First-principles data

| compound | space group | case | method | remark | result | experimental value |
|---|---|---|---|---|---|---|
| TaNb2P3 (tantalum niobium phosphide) | Cc | - | PET-OMAD-S (machine-learned potential) | - | lowest optical phonon at the zone centre (negative if imaginary) 114.6 cm⁻¹ | - |
| CdZnAsCl | R3m | neutral Cd_Zn center, 28-atom supercell, referenced to the pure elements | PET-OMat-S (machine-learned potential) | - | formation energy 0.3 eV | - |
| ordered Ga0.2Al0.8As(11-20) slab | R3m | 4.1 Å thick | DFT-PBE | - | mean distance to the nearest neighbour 2.418 Å; distance between the film's outermost nuclei 2.514 Å; shortest distance between two atoms 2.414 Å | - |
| MgHgZn2O4 | P3m1 | (11-20) surface, 6.7 Å film | DFT-PBE | - | ionization potential 5.7 eV | - |
| intermetallic AuAg3(11-20) slab | R-3m | 4.4 Å thick | DFT-PBE | - | work function 4.5 eV | - |
| ordered Ga0.5Al0.5P(11-20) slab | R3m | 3.9 Å thick | RPBE | - | ionization potential 5.8 eV | - |
| wurtzite InP(10-10) slab | - | 7.1 Å thick | DFT-PBE | - | electron affinity 3.7 eV | InP (zincblende, F-43m): electron affinity = 4.38 eV |
| Ga3AlN3As | P3m1 | neutral Ga-on-As antisite, 32-atom cell, from the pure elements | DFT-PBE | - | formation energy -0.4 eV | - |
| InGa2Sb3 (indium gallium antimonide) | P3m1 | (11-20)-oriented surface, 4.4 Å thick | DFT-PBEsol | - | surface energy 0.4 J/m² | - |
| CuGaAsBr | R3m | (11-20) surface, 8.1 Å film | DFT-PBE | - | electron affinity 3.8 eV | - |
| ordered MoS1.25Te0.25Se0.5 | Pm | - | GFN1-xTB (tight binding) | doubtful: it relaxed to a cell whose proportions differ from the given one's by over 8% | hole mass (harmonic mean over directions) 1.068 m_e; shear modulus (Hill average) 27.62 GPa; Young's modulus (Hill average) 70.86 GPa; highest zone-centre vibration of the computed cell 383.9 cm⁻¹; Poisson's ratio (Hill average) 0.283 | - |
| intermetallic MnCoNi2(110) slab | Pmmm | 5.9 Å thick | DFT (LDA) | not the ground state | surface energy 2.7 J/m² | - |
| intermetallic NbV5Sn2 | P-4m2 | - | AM05 | - | formation energy -0.1 eV per atom | - |
| B2 YCu | - | - | PW91 | - | density of states within about 0.2 eV of the Fermi level 0.565 states/eV per atom; mean Fermi velocity 6.023 10⁵ m/s | - |
| B6C3SeS2 | - | freestanding sheet | SevenNet-l3i5 (machine-learned potential) | doubtful: the cell and its end members may not have kept one structure | energy of mixing from B2CSe and B2CS as such sheets -6.776 meV/atom | - |
| rock-salt YBi(001) slab | Fm-3m | 15.8 Å thick | DFT-PBE | - | surface energy 0.5 J/m² | - |
| RuFe2Ni | P4/mmm | - | DFT-PBEsol | doubtful: it includes the strain energy of another functional's geometry | formation energy 0.2 eV per atom | - |
| ordered MoS0.25Se1.75 | P3m1 | neutral V_Mo center (site 2 of 4), 36 atoms per supercell | rev-vdW-DF2 | doubtful: the moment doesn't fit the electron count, so bands are partly filled on this k-mesh | net spin moment of the cell 0.625 μB; largest spin moment on one atom 0.123 μB | - |
| LiC (lithium carbide) | Immm | (100)-oriented surface, 7.3 Å thick | HSE06@PBE | - | theoretical band gap 4.8 eV | - |
| ordered InP0.2As0.8(100) slab | I-4m2 | 8.6 Å thick | DFT-PBEsol | - | ionization potential 5.0 eV | - |
| dhcp Au(0001) slab | - | 4.8 Å thick | DFT-PBEsol | doubtful | density of states within about 0.2 eV of the Fermi level 0.309 states/eV per atom | - |
| MnSe | - | (001) film, about 8 Å thick, with Ni for the outermost Mn | DFT-PBEsol | - | mean distance to the nearest neighbour 2.393 Å; height between the outermost atoms 4.937 Å; distance from a replaced site to the nearest atom of the rest of the film 2.318 Å | - |
| GeSi2N4 | R3m | neutral V_Si center (4-fold site), 28-atom supercell, referenced to the pure elements | DFT-PBE | - | formation energy 9.3 eV | - |
| Fe2As (iron arsenide) | P4/nmm | (001)-oriented surface, 17.3 Å thick | DFT-PBEsol | - | density of states within about 0.2 eV of the Fermi level 0.901 states/eV per atom; spin polarisation near the Fermi level -59.21 %; largest spin moment on one atom 2.486 μB | - |
| skippenite (Bi2Se2Te) | R-3m | sheet, 3 layers | PBE+D3(BJ) | - | electron affinity 4.8 eV | - |
| ordered Sn0.5Ge0.5O | P4/nmm | neutral O_i center, 32 atoms per supercell | HSE06@PBE | - | theoretical widest gap near the Fermi level 1.883 eV; theoretical gap between filled and empty levels 1.883 eV | - |
| Ga3SbAs2(11-20) slab | P3m1 | 6.3 Å thick | DFT-PBE | - | mean distance to the nearest neighbour 2.522 Å; distance between the film's outermost nuclei 4.978 Å; shortest distance between two atoms 2.471 Å | - |
| Bi2In2As3Br3 | Cm | freestanding sheet, layer number N = 1 | r2SCAN+D4 | doubtful | electron affinity 4.8 eV | - |
| CaMg2 | - | (10-10) film, about 11 Å thick | DFT-PBEsol | - | work function 3.1 eV | - |
| CaF2-type CoSi2 | - | - | RPBE | - | density of states within about 0.4 eV of the Fermi level 0.350 states/eV per atom | - |
| NaGeI3 | P21/m | freestanding sheet, number of layers: 2 | MACE-MPA-0+D3(BJ) (machine-learned potential) | - | cleavage energy 0.4 J/m² | - |
| SnZnSe2 (tin zinc selenide) | R3m | freestanding sheet, number of layers: 2 | DFT (LDA) | doubtful | ionization potential 6.4 eV | - |